{"compound": "W4GaS8", "space_group": "F-43m", "method": "PBE", "atomic volume [Å³ per atom]": 18}
{"compound": "GeSi4", "space_group": "C2/m", "system": "(100)-oriented surface, 11.3 Å film, hydrogen-capped", "method": "LDA", "ionization potential (IP) [eV]": 4.8}
{"compound": "SnSSe", "space_group": "P3m1", "system": "neutral vacancy on the S sublattice (site 2 of 2), 24-atom cell, from the pure elements", "method": "r2SCAN+D3(BJ)", "remark": "doubtful: it includes the strain energy of another functional's geometry", "formation energy [eV]": 1.9}
{"compound": "GaInSSe", "space_group": "P3m1", "system": "freestanding sheet, 4 layers", "method": "PET-OMAD-S+D3(BJ) (machine-learned potential)", "energy of cleavage [J m⁻²]": 0.4}
{"compound": "Fe3NiP2", "space_group": "Pmn21", "system": "(100) surface, 3.5 Å film", "method": "PBEsol", "calculated band gap E_g [eV]": 0.0}
{"compound": "CuNi2Co", "space_group": "P4mm", "method": "PET-OMat-S (machine-learned potential)", "remark": "without LO-TO splitting", "highest-frequency Γ mode without LO–TO splitting [cm^-1]": 283}
{"compound": "Ni3Te2", "space_group": "P2_1/m", "system": "(010)-oriented surface, 5.7 Å film", "method": "LDA", "remark": "doubtful: it includes the strain energy of another functional's geometry", "surface energy γ [J m⁻²]": 1.0}
{"compound": "In2AlGaO6", "space_group": "R3", "method": "PBEsol", "hole effective mass (harmonic mean over directions) [m₀]": 1.674, "mixing enthalpy with respect to R3c InGaO3 and R3c InAlO3 [meV per atom]": 3.814}
{"compound": "rock-salt TaC", "system": "(110)-oriented surface, 9.5 Å film", "method": "vdW-DF-cx", "calculated band gap E_g [eV]": 0.0}
{"compound": "In4PAs2Sb", "space_group": "Amm2", "system": "neutral Sb on the In site (next to 2 As and 2 Sb), 32-atom cell", "method": "PBE", "calculated energy gap between occupied and unoccupied states [eV]": 0.000}
{"compound": "Ga2InScO6", "space_group": "R3", "method": "SevenNet-0 (machine-learned potential)", "isotropic shear modulus μ (Hill approximation) [GPa]": 62.52, "VRH-averaged elastic modulus E [GPa]": 166.1, "elastic stiffness coefficient c11 [GPa]": 286.3, "elastic stiffness coefficient c12 [GPa]": 148.1, "elastic stiffness coefficient c13 [GPa]": 99.37, "elastic stiffness coefficient c33 [GPa]": 214.7}
{"compound": "TaSi3C4", "space_group": "P3m1", "system": "(11-20)-oriented surface, 7.9 Å film", "method": "PBE", "N(E) within ~0.2 eV of E_F [states/eV per atom]": 0.172}
{"compound": "VTiC2", "space_group": "R-3m", "system": "(10-10)-oriented surface, 4.3 Å film", "method": "LDA", "WF [eV]": 4.3}
{"compound": "Ni2Y2SiTe", "space_group": "R3m", "method": "LDA", "elastic stiffness coefficient c13 [GPa]": 76.91, "elastic stiffness coefficient c33 [GPa]": 151.8, "elastic stiffness coefficient c44 [GPa]": 66.40, "VRH Poisson's ratio": 0.280, "longitudinal wave velocity of the polycrystalline aggregate [km s⁻¹]": 5.171, "transverse elastic wave velocity in the polycrystal [km s⁻¹]": 2.857}
{"compound": "tetragonal TiBaO3", "space_group": "P4mm", "measured": "volume = 12.81 Å³/atom (298 K, diffraction)", "method": "SevenNet-0 (machine-learned potential)", "atomic volume [Å³ per atom]": 14}
{"compound": "Mg2CdZnO4", "space_group": "R3m", "system": "(11-20) surface, 7.8 Å film", "method": "LAK", "remark": "doubtful: it includes the strain energy of another functional's geometry", "surface energy γ [J m⁻²]": 1.6}